Calculated properties

Q: What does r2SCAN+U give for In2Cu2O5 (space group P2/c, no. 13)?
A: The volume is 11.9 Å³ per atom.
In experiments on In2Cu2O5 (Pna21), the volume is 11.85 Å³/atom (diffraction).